First-principles data

crystal	space group	system	method	intraband plasma energy ħω_p [eV]	observed
HgAuMg4	Pmc21	-	r2SCAN, from the optical spectrum	6.01	-
InY2	P63/mmc	wavelength: 633, thickness: 10	r2SCAN, from the optical spectrum	2.95	-
Mn2NiTe4	Fd-3m	-	r2SCAN, from the optical spectrum	3.08	-
B1 YS	-	-	r2SCAN, from the optical spectrum	6.89	-
LaCa4Te5	I4/m	-	r2SCAN, from the optical spectrum	2.57	-
D019 SnFe3	-	-	r2SCAN, from the optical spectrum	5.23	-
Y2SrO2	I4/mmm	-	r2SCAN+rVV10, from the optical spectrum	2.44	-
FeNb4Si	P4/mcc	-	r2SCAN, from the optical spectrum	2.00	-
ScTiN2	R-3m	wavelength: 633, thickness: 10	r2SCAN, from the optical spectrum	5.74	-
HfTiCN	R3m	-	r2SCAN+rVV10, from the optical spectrum	6.21	-
Ba4SnSb	I4mm	-	r2SCAN, from the optical spectrum	1.46	-
Y3IrO	Cmcm	-	r2SCAN, from the optical spectrum	2.37	-
1T'-TaTe2	-	-	r2SCAN, from the optical spectrum	2.37	plasma energy 2.83 eV (in the basal plane, 300 K, ab-plane reflectance)
TiP	Fm-3m	wavelength: 633, thickness: 10	r2SCAN, from the optical spectrum	5.80	-
2H-NbSe2	P63/mmc	-	r2SCAN, from the optical spectrum	2.69	plasma energy 2.71 eV (in the basal plane, conductivity sum rule to 8)
NbBi6O12	R-3	-	r2SCAN, from the optical spectrum	1.48	-
HfZnAl2	P4/mmm	-	r2SCAN+rVV10, from the optical spectrum	5.92	-
Cu2MnTe3	Imm2	-	r2SCAN, from the optical spectrum	3.95	-
Au4Ta	I4/mmm	-	r2SCAN, from the optical spectrum	6.49	-
AlTh2H4	I4/mcm	-	r2SCAN, from the optical spectrum	3.37	-
MoNb3Se2S6	Imm2	-	r2SCAN, from the optical spectrum	2.42	-
Tc2ZrPa	Fm-3m	-	r2SCAN, from the optical spectrum	5.51	-
V4C3	Cmmm	-	r2SCAN, from the optical spectrum	3.88	-
Pd5SnTe2	Pbam	-	r2SCAN, from the optical spectrum	4.27	-